Calculated properties

Experimentally, Ti (P63/mmc) has a volume of 17.66 Å³/atom (diffraction). With LDA, we obtain for alpha-Ti (space group #194) a V/N of 16.2 Å³/atom.
Calculations on HfWAlC (space group #187) (under an applied pressure of 2 GPa) with PET-OMat-S (machine-learned potential) yield a V/N of 14.6 Å³/atom.